DFT results

According to Stillinger-Weber (force field), HgZn₄SSe₄ (I-4m2) (remark: without LO-TO splitting) has a highest Γ-point phonon frequency of 428 cm⁻¹.
According to GGA-PBEsol, CuAl₂PSe₂ (I-4m2) (remark: without LO-TO splitting) has a highest Γ-point phonon frequency of 431 cm⁻¹.
At the r²SCAN level, H-type lanthanum disilicate (P-1) (+1.5% uniaxial deformation along [010], cell otherwise fixed) (remark: without LO-TO splitting) shows a highest Γ-point phonon frequency of 1024 cm⁻¹.
According to PET-OMat-S (machine-learned potential), Ag₃BiSe₄ (Pmn2₁) (remark: without LO-TO splitting) has a highest Γ-point phonon frequency of 159 cm⁻¹.
At the PET-MAD-S 1.6 (machine-learned potential) level, Ba4Ru2SO7 (C2/m) (remark: without LO-TO splitting) shows a highest Γ-point phonon frequency of 598 cm⁻¹.
According to GGA-PBEsol, Ti₃Mo₅ (Im-3m) (remark: without LO-TO splitting) has a highest Γ-point phonon frequency of 276 cm⁻¹.
At the rVV10 level, CI₃F₃Ge (C2/m) (remark: without LO-TO splitting) shows a highest Γ-point phonon frequency of 1039 cm⁻¹.
According to PET-OMat-S (machine-learned potential), BaSrCdLaTe4 (P2/m) (remark: without LO-TO splitting) has a highest Γ-point phonon frequency of 131 cm⁻¹.
According to SevenNet-0+D3(BJ) (machine-learned potential), CdInBiTe (R3m) (remark: without LO-TO splitting) has a highest Γ-point phonon frequency of 149 cm⁻¹.
At the PET-OMAD-S (machine-learned potential) level, InGa₃PAs₂Sb (P1) (remark: without LO-TO splitting) shows a highest Γ-point phonon frequency of 332 cm⁻¹.
At the GGA-PBEsol level, ZnSn2Se3 (I4/mmm) (remark: without LO-TO splitting) shows a highest Γ-point phonon frequency of 195 cm⁻¹.
At the PET-OMat-S (machine-learned potential) level, NdAuIn3 (I4mm) (remark: without LO-TO splitting) shows a highest Γ-point phonon frequency of 186 cm⁻¹.
At the SevenNet-l3i5 (machine-learned potential) level, Hf₃Pt₂CoAl₃ (P-62m) (remark: without LO-TO splitting) shows a highest Γ-point phonon frequency of 305 cm⁻¹.
According to GGA-PBEsol, Sc₆Ru₃Pd₂ (Immm) (remark: without LO-TO splitting) has a highest Γ-point phonon frequency of 287 cm⁻¹.
At the MACE-MPA-0 (machine-learned potential) level, Pd₃Ni₃Cd₂ (Pmmm) (remark: without LO-TO splitting) shows a highest Γ-point phonon frequency of 200 cm⁻¹.
When Cs2PtCl6 (Fm-3m) is measured, the highest zone-centre phonon is 338.9 cm⁻¹ (low-temperature Raman). At the GGA-PBEsol level, vacancy-ordered double perovskite caesium hexachloroplatinate (remark: without LO-TO splitting) shows a highest Γ-point phonon frequency of 334 cm⁻¹.
According to rev-vdW-DF2, PtN₂O₂ (R-3m) (remark: without LO-TO splitting) has a highest Γ-point phonon frequency of 2430 cm⁻¹.
At the GFN1-xTB (tight binding) level, Cu₇Cd (Fm-3m) (remark: without LO-TO splitting) shows a highest Γ-point phonon frequency of 150 cm⁻¹.
At the MACE-MPA-0 (machine-learned potential) level, Cr₄NiGaS₈ (F-43m) (remark: without LO-TO splitting) shows a highest Γ-point phonon frequency of 342 cm⁻¹.
According to SevenNet-0 (machine-learned potential), W₂CoPt₄Cu (P4/mmm) (remark: without LO-TO splitting) has a highest Γ-point phonon frequency of 176 cm⁻¹.
According to SevenNet-l3i5 (machine-learned potential), CoAl2SeO8 (Cmmm) (remark: without LO-TO splitting) has a highest Γ-point phonon frequency of 685 cm⁻¹.
According to GGA-PBEsol, BaInAlO₄ (I4mm) (remark: without LO-TO splitting) has a highest Γ-point phonon frequency of 760 cm⁻¹.
At the WC level, Sr₂RhCdN (P4/mmm) (remark: without LO-TO splitting) shows a highest Γ-point phonon frequency of 765 cm⁻¹.
At the PET-OMat-S (machine-learned potential) level, Ti₂ReGa₂ (P4/mbm) (remark: without LO-TO splitting) shows a highest Γ-point phonon frequency of 360 cm⁻¹.